First-principles data

MgRh2PdB (P4/mmm) by AM05 => calculated band gap 0.00 eV
K2SrPb2Se4 (C2/m) by SevenNet-l3i5 (machine-learned potential) => formation energy -1.06 eV per atom
As₂Pt (C2/c, monoclinic) by TASK => calculated band gap 1.22 eV [expt.: As2Pt (Pa-3): band gap = 0.55 eV]
CuMgZn (I4mm, tetragonal) by r2SCAN => density 5.718 g/cm³, mean distance to the nearest neighbour 2.577 Å, lattice constant a 3.070 Å, lattice constant c 9.442 Å, mean distance from the Cu site to its 14 nearest neighbours 2.839 Å
Ru₃Si₂W (P4/mmm, tetragonal) by PBEsol => lattice constant a 2.860 Å, lattice constant c 9.531 Å, density 11.57 g/cm³, mean distance to the nearest neighbour 2.517 Å, mean distance from W to its 12 nearest neighbours 2.787 Å
AsMg₂SbSr (P3m1, trigonal), same cell size and shape as CaMg₂AsSb by GW (G0W0 from HSE06) => calculated smallest direct gap 2.311 eV
AlCo₂Fe₂ (R3̄m, rhombohedral) by PET-OMat-S (machine-learned potential) => volume 11.6 Å³ per atom
NiTi₂V₃ (R3̄m, rhombohedral) by r2SCAN => volume 14.1 Å³ per atom
Ag₂Au₇Cu (C2, monoclinic) by BEEF-vdW => density of states within about 0.4 eV of the Fermi level 0.275 states/eV per atom, energy of mixing from Au4Ag and Cu4Ag in the Immm structure -4.006 meV/atom
Al₂GaN₂P (Cm, monoclinic) by PBEsol => density of states within about 0.4 eV of the Fermi level 0.111 states/eV per atom, highest zone-centre vibration of the computed cell 700.3 cm⁻¹
CaO₄W (I4₁/a, tetragonal), under uniaxial strain of -3% in the [001] direction by DD-RSH-CAM => calculated band gap 7.43 eV
AsCl₅Rb₂ (I4mm, tetragonal) by HSE06 => calculated smallest direct gap 4.362 eV
AuPtRuV (Pmmm, orthorhombic), biaxial ε∥ = -3%, (100) plane by MACE-MPA-0 (machine-learned potential) => energy relative to the unstrained cell 31.96 meV/atom, mean in-plane stress, positive in tension -12.41 GPa
CuGaLaSr (F4̄3m, cubic) by HSE06 => formation energy -0.27 eV per atom
ordered Cd₀.₅Hg₀.₅Te (P4̄m2, tetragonal), 2/2 superlattice by HSE06 => calculated band gap 0.66 eV
In2O3 (P63/mmc) by LDA => formation energy -1.79 eV per atom [expt.: In2O3 (Ia-3): formation enthalpy = -927.4 kJ/mol (298 K)]
Ag₂BGaS₄ (I4̄, tetragonal) by r2SCAN => mean electronic relative permittivity 6.664, long-wavelength refractive index (mean over directions) 2.582, birefringence (extraordinary less ordinary index) -0.083
ordered Cd₀.₇₅Zn₀.₂₅S₀.₅Te₀.₅ (R3m, rhombohedral) by BEEF-vdW (remark: doubtful: the gap is so narrow that the bands may be crossed or inverted) => calculated band gap 0.09 eV
O₄SrTe (R3̄m, rhombohedral) by PBEsol (remark: doubtful) => hole mass (harmonic mean over directions) 2.428 m_e
AgPtTa₆ (Pm3̄, cubic) by r2SCAN (remark: doubtful) => electron-phonon coupling constant λ 1.849, electrons' mean free path at 300 K 1.079 nm
Au₂STe₂ (C2/m, monoclinic) by r2SCAN => lowest optical phonon at the zone centre (negative if imaginary) 11.71 cm⁻¹
CuAu-ordered AlCuSe₂, under uniaxial strain of +1.6% in the [110] direction by rVV10 => volume 21.9 Å³ per atom [expt.: unstrained AlCuSe2 (I-42d): volume = 21.54 Å³/atom (diffraction)]
PtSi (P4/nmm) by r2SCAN => density of states within about 0.2 eV of the Fermi level 0.128 states/eV per atom
Br₃Cl₃GeRbSc (P1, triclinic) by PBEsol => volume 32.9 Å³ per atom
F₆SiSr (Fm3̄m, cubic) by r2SCAN => calculated band gap 7.97 eV
Zr2NbC (P-6m2) by BEEF-vdW => volume 17.5 Å³ per atom
HfNi (P4/nmm, tetragonal) by r²SCAN+rVV10 => volume 15.8 Å³ per atom
CoCN2 (P63/mmc) by PBEsol (remark: without LO-TO splitting) => highest zone-center phonon frequency 1935 cm⁻¹
AsHHgSr (P3m1, trigonal) by M08-HX => calculated smallest direct gap 3.195 eV
I₄MnRb₂ (I4/mmm, tetragonal) by HISS => calculated band gap 4.10 eV
C₃GeSi₂SnTa (Cm, monoclinic) by r²SCAN+SOC => volume 15.2 Å³ per atom
Sn2PbSi (I-42d) by optB88-vdW => density of states within about 0.2 eV of the Fermi level 0.086 states/eV per atom